Computed values

We ran DFT (PBEsol) on HgTe (P42/mnm) and found that its volume is 37 Å³ per atom. When HgTe (F-43m) is measured, the volume is 33.50 Å³/atom (diffraction). We ran DFT (PBEsol) on Ca4MgO6Sr (No. 12) and found that its volume is 13 Å³ per atom. We ran HSE06+D3(BJ) on S2Ta (No. 42) (relaxed from Cmm2) and found that its volume is 18 Å³ per atom. In the lab, S2Ta (P63/mmc) shows a volume of 19.18 Å³/atom (diffraction). We ran r²SCAN+D3(BJ) on C6H2Cl2O4 (No. 14) (at 6 GPa) and found that its volume is 10 Å³ per atom. As measured, C6H2Cl2O4 (P21/c) at ambient pressure has a volume of 12.31 Å³/atom (100 K, diffraction). We ran r²SCAN+D3(BJ) on Cl4Si (No. 217) (at 0.5 GPa) and found that its volume is 30 Å³ per atom. We ran r²SCAN+D3(BJ) on Br5ClHf2 (No. 38) and found that its volume is 30 Å³ per atom. When NaAlSSe (R3m) is calculated with DFT (PBEsol), the volume is 19 Å³ per atom. We ran PET-OMAD-S (machine-learned potential) on Ag5Al4 (No. 71) (-1.2% isotropic strain within the (010) plane) and found that its volume is 16 Å³ per atom. When Cd4MgS8Zn3 (No. 156) is calculated with MACE-MPA-0 (machine-learned potential), the volume is 24 Å³ per atom. When MgCd3Te4 (Amm2) is calculated with hybrid DFT (HSE06), the volume is 35 Å³ per atom. We ran DFT (r2SCAN) on GaMn4Nb4Ni4Si3 (No. 215) (remark: doubtful) and found that its volume is 13 Å³ per atom. We ran DFT (PBEsol) on AlGa3N4 (No. 156) (-0.8% [0001] uniaxial strain) and found that its volume is 11 Å³ per atom. When GaAlAsSb (Pmc21) is calculated with DFT (r2SCAN), the volume is 26 Å³ per atom. When BaCdPt (No. 129) is calculated with DFT (PBEsol), the volume is 26 Å³ per atom. When CuPtNi2Al2 (Amm2) (-0.8% uniaxial strain along [001]) is calculated with hybrid DFT (HSE06), the volume is 13 Å³ per atom. When AuKPSe3 (No. 12) (+1.2% [100] uniaxial strain) is calculated with MACE-MPA-0 (machine-learned potential), the volume is 28 Å³ per atom.